Calculated properties

[r2SCAN+SOC] Cu9Pd2Pt (P4/mmm, No. 123), neutral palladium vacancy, 48-atom cell, from the pure elements (remark: doubtful: it includes the strain energy of another functional's geometry): formation energy E_f = 1.87 eV
[r2SCAN] ordered Cd0.5Zn0.5S, film, in (110) orientation,, about 10 Å thick ({21-30} on the underlying hexagonal axes), with O for the outermost S: ionisation energy = 6.10 eV
[r2SCAN] IrSbP (P21/c, No. 14): theoretical Eg (direct) = 1.144 eV
[rev-vdW-DF2] 1T-CrTe2 (P-3m1, No. 164): a = 3.789 Å, lattice parameter c = 6.079 Å [experiment: a = 3.79, c = 6.1 Å (1T, quoted from earlier experiment)]
[r2SCAN+rVV10] SnHgAg2S2Te2 (Fmm2, No. 42), gold incorporated on the silver sublattice, 1 in 8: ΔE_sub = 0.36 eV
[r2SCAN] GaCoMo (110) surface (F-43m, No. 216), 9.8 Å film: surface energy γ = 2.71 J/m^2
[r2SCAN] NbHf2B6 (P6/mmm, No. 191): ΔHf = -0.97 eV/atom
[PBEsol] Sc2FeS4 (I41/amd), neutral Sc vacancy, 28-atom cell: mean density of states in a window of roughly ±0.4 eV centred on EF = 0.499 states/eV per atom, spin polarization P close to the Fermi level = -72.73 %, total spin magnetic moment of the cell = 18.87 Bohr magnetons, largest single-site spin moment (m_max) = 3.384 Bohr magnetons
[r2SCAN+SOC] RhIrY2 (Fm-3m, No. 225), platinum incorporated on the iridium sublattice, 1 in 8: mean density of states in a window of roughly ±0.4 eV centred on EF = 0.382 states/eV per atom
[r2SCAN] MoNb3Zr2N6 (Amm2, No. 38): D_calc = 8.089 g/cm^3, average distance from each atom to its closest neighbor = 2.191 Å, a = 5.590 Å, lattice parameter b = 3.014 Å, lattice parameter c = 15.62 Å, average nearest-neighbor distance around Zr (CN = 6) = 2.279 Å
[HISS+SOC] InCaBr3, film, in (010) orientation,, about 14 Å thick: ionisation energy = 6.28 eV
[PBEsol] CuIrMg2O6 (R3, No. 146), neutral magnesium vacancy (site 1 of 2), 40-atom cell: mean density of states in a window of roughly ±0.4 eV centred on EF = 0.593 states/eV per atom
[r2SCAN] FeNi3 (P63/mmc, No. 194), manganese incorporated on the iron sublattice, 1 in 6: mean density of states in a window of roughly ±0.4 eV centred on EF = 0.606 states/eV per atom, spin polarization P close to the Fermi level = -55.35 %, total spin magnetic moment of the cell = 32.08 Bohr magnetons, largest single-site spin moment (m_max) = 3.642 Bohr magnetons
[r2SCAN] CuBiO2 (C2/m), (010) surface, 5.4 Å film: surface energy γ = 0.52 J/m^2
[HISS] Nb6Mn5Ru (Immm): theoretical band gap = 0.00 eV
[PBEsol] CoNiCu6 (R3m), (11-20) surface, 6.2 Å film (remark: doubtful): spin polarization P close to the Fermi level = -50.70 %